DFT results

HfAg$_2$In (Fm$\bar{3}$m, No. 225) / SCAN / ΔH$_f$ -0.08 eV atom⁻¹
ordered Ga$_{0.25}$Al$_{0.75}$N (P3m1, No. 156), at 10 GPa / HSE06+BSE / 589 nm refractive index with excitonic contributions included 2.223
MgY$_3$O (Pm$\bar{3}$m, No. 221) / GGA-PBEsol / Poisson's ratio from the Hill-averaged bulk and shear moduli 0.221 / aggregate compressional wave velocity V$_P$ 5.479 km/s / S-wave velocity of the polycrystalline material 3.280 km/s / Θ$_D$ (elastic) 386.8 K
Sr2InSi (Amm2) / HSEsol (remark: without LO-TO splitting) / top zone-centre optical mode 247 cm⁻¹
BeZn$_3$Se$_4$ (P$\bar{4}$3m, No. 215) / PET-OMAD-S (machine-learned potential) / formation energy referenced to the F$\bar{4}$3m phases of ZnSe and BeSe 13.88 meV per atom
tetragonal zinc diphosphide, +1.5% shear deformation between [001] and [100] / GGA-PBEsol / calculated energy band gap 1.31 eV [experiment: unstrained ZnP2 (P43212): band gap 2.1 eV (single crystal, indirect gap)]
Nb3MoV8 (P-4m2) / PET-OMat-S (machine-learned potential) / Voigt–Reuss–Hill shear modulus 55.41 GPa / polycrystalline Young's modulus (Hill) 150.9 GPa / highest zone-center phonon frequency of the computed cell 371.2 cm⁻¹ / formation energy referenced to the Fd$\bar{3}$m phases of NbV$_2$ and MoV$_2$ -15.84 meV per atom / Poisson's ratio from the Hill-averaged bulk and shear moduli 0.361 / aggregate compressional wave velocity V$_P$ 5.960 km/s
SrCaPtCu (F$\bar{4}$3m, No. 216) / r2SCAN meta-GGA / calculated density 6.888 g/cm3 / average nearest-neighbour interatomic distance 3.116 angstrom / cell length a 7.195 angstrom / average of the 8 shortest interatomic distances from the Cu site 3.116 angstrom
NiCu$_3$ (Pm$\bar{3}$m, No. 221) / DFT-LDA / ΔH$_f$ 0.01 eV atom⁻¹
Ba$_4$Bi$_2$O (I4mm, No. 107) / r2SCAN meta-GGA / volume 37.9 A^3/atom
Ga4N3P (Cm) / HSE06 hybrid DFT / volume 13.4 A^3/atom
MgAl$_2$O$_4$ (magnesium aluminium oxide) (Cmcm, No. 63), uniaxial strain ε = +1% along [001] / evGW0@r2SCAN / calculated E$_g$ (direct) 8.547 eV
Sn2GeSi5 (P3m1), -1.6% biaxial strain in the (0001) plane / r2SCAN meta-GGA / volume 23.2 A^3/atom
L12 TiIr3 (Pm-3m) / DFT-LDA / volume 13.8 A^3/atom [experiment: volume 14.36 Å³/atom (diffraction)]
PF$_3$ (phosphorus(III) fluoride) (Ama2, No. 40) / HSE06+D3 / wavenumber of the lowest-lying optical phonon at the Brillouin zone centre (negative if imaginary) 31.77 cm⁻¹
RhAs (rhodium monoarsenide) (P6$_3$/mmc, No. 194) / r2SCAN meta-GGA (remark: without LO-TO splitting) / top zone-centre optical mode 207 cm⁻¹
HfSi$_4$C$_5$ (P3m1, No. 156) / SevenNet-0 (machine-learned potential) / wavenumber of the lowest-lying optical phonon at the Brillouin zone centre (negative if imaginary) 65.27 cm⁻¹
LiInCu$_4$ (F$\bar{4}$3m, No. 216) / BEEF-vdW / volume 14.9 A^3/atom
Cs$_3$RbCu$_2$P$_2$ (Pm, No. 6) / GGA-PBEsol / calculated E$_g$ (direct) 0.913 eV
beta-PtO2 (Pnnm) / PET-OMAD-S+D3(BJ) (machine-learned potential) / volume 10.4 A^3/atom
Ge4C (R3m), +3% biaxial strain in the (0001) plane / r2SCAN meta-GGA / strain component in the direction normal to (0001) -0.960 %
Mn$_2$Fe$_2$Ni (I4mm, No. 107), uniaxial strain ε = -0.5% along [001] / r2SCAN meta-GGA / wavenumber of the lowest-lying optical phonon at the Brillouin zone centre (negative if imaginary) 106.4 cm⁻¹
ScGa$_6$AlN$_8$ (P$\bar{4}$2m, No. 111) / GGA-PBEsol / Voigt–Reuss–Hill shear modulus 87.60 GPa / polycrystalline Young's modulus (Hill) 226.5 GPa / C$_{11}$ 251.6 GPa / C$_{12}$ 147.1 GPa / C$_{13}$ 147.5 GPa
Zr4B2SnGe (P-6m2) / SCAN / ΔH$_f$ -0.68 eV atom⁻¹